Calculated properties

According to r2SCAN, Li4CdN2 (C2/m, monoclinic) has a strong optical absorption onset E_onset at 10 μm⁻¹ of 2.232 eV, an optical reflectance for 589 nm light of 28.49 %, a n at 589 nm of 3.266, a n at 193 nm of 1.390 and an extinction coefficient k at 193 nm of 1.111.
At the HSE06 level, In3Y4BN8 (P3m1, trigonal) (in the Ga3Y4BN8 lattice) shows a calculated min. direct gap of 1.490 eV.
As measured, CO2 (Pa-3) at ambient pressure has a volume of 14.82 Å³/atom (150 K, diffraction). According to rVV10, CO2 (R-3c, rhombohedral) (P = 1 GPa) has an average volume per atom of 13 Å3/atom.
At the r2SCAN level, InGa3AsSb3 (Amm2, orthorhombic) shows a formation energy per atom of -0.3 eV atom⁻¹.
At the TM level, NaLiV2S4 (P-3m1, trigonal) (remark: doubtful) shows a conduction-band effective mass of 0.94 m_0.
At the PET-MAD-S 1.6 (machine-learned potential) level, NbSn2 (P6_422, hexagonal) shows a relative total energy (Fddd phase taken as zero) of 20.99 meV/atom.
At the SCAN level, M'-LuTaO4 (biaxially strained by -1.5% in the (010) plane) shows a harmonic mean of the directional hole effective masses of 2.159 m_0.
According to MACE-MPA-0 (machine-learned potential), Hf4NbCN4 (R3m, rhombohedral) has an elastic tensor component C44 of 162.6 GPa, a Hill-averaged Poisson ratio of 0.279, a polycrystalline longitudinal sound velocity of 6.122 km s⁻¹, an isotropic aggregate VS of 3.388 km s⁻¹ and an elastic Debye temperature θD of 495.6 K.
According to PBEsol, BaCaMg4Bi4 (Cmmm, orthorhombic) has a formation energy per atom of -0.5 eV atom⁻¹.
At the optB88-vdW level, Hg2PbSiAs4 (I-42m, tetragonal) shows an average DOS within approximately ±0.2 eV of the Fermi level of 0.246 states/eV per atom.
According to HISS, VFe5Al2 (R-3m) has a calculated band gap Eg of 0.0 eV.
At the rVV10 level, V2MoSe4Te2 (P3m1) shows a net magnetic moment μ of 0.2 μB/atom.
At the SCAN+rVV10 level, Sc2S2Se (Immm, orthorhombic) (+4.5% [001]/[100] shear strain) (remark: doubtful) shows a conduction-band effective mass of 0.47 m_0.
Experiment gives C20H10N2 (P-1) at ambient pressure a volume of 10.24 Å³/atom (100 K, diffraction). At the r²SCAN+D3(BJ) level, C20H10N2 (P-1) (at 3 GPa) shows an average volume per atom of 9 Å3/atom.
According to PBEsol, Ta3Sb2 (R-3m, rhombohedral) (in the V3Sb2 lattice) has an average DOS within approximately ±0.2 eV of the Fermi level of 0.640 states/eV per atom.
At the HSE06 level, ordered Ba0.25Ca0.75O3 (C2, monoclinic) shows an optical reflectance for 589 nm light of 7.010 %, a n at 589 nm of 1.720, an extinction coefficient k at 589 nm of 0.000, a n at 193 nm of 2.016 and an extinction coefficient k at 193 nm of 0.035.
According to SevenNet-l3i5 (machine-learned potential), CoNi5Te8 (F-43m, cubic) (remark: without LO-TO splitting) has an ω_max(Γ) of 220 cm⁻¹.
In experiments on unstrained Ti3Ir (Pm-3n), the band gap is 0 eV (a metal, no gap). At the PBEsol+DMFT level, A15 Ti3Ir (under uniaxial strain of +0.75% in the [110] direction) shows a calculated band gap Eg of 0.0 eV.
According to r2SCAN, Lu2W2C3 (C2/m) has a formation energy per atom of -0.5 eV atom⁻¹.
According to PBEsol, Cs2H2Te (C2/c, monoclinic) has a shear modulus (VRH average) of 3.64 GPa, a Hill Young's modulus EH of 9.88 GPa, a Hill-averaged Poisson ratio of 0.356, a polycrystalline longitudinal sound velocity of 2.041 km s⁻¹ and an isotropic aggregate VS of 0.965 km s⁻¹.
According to r2SCAN, CrPtAl (P63/mmc) (remark: not the ground state) has a formation energy per atom of -0.7 eV atom⁻¹.
At the r2SCAN level, Mg6STe5 (P3m1) shows an average volume per atom of 32 Å3/atom.
At the HSE06+BSE level, CaSnO3 (P4/mbm, tetragonal) shows an optical reflectance for 589 nm light of 11.39 % and a n at 589 nm of 2.019.
At the PET-OMat-S (machine-learned potential) level, Ta3WS6 (R3, rhombohedral) shows a formation energy per atom of -0.8 eV atom⁻¹.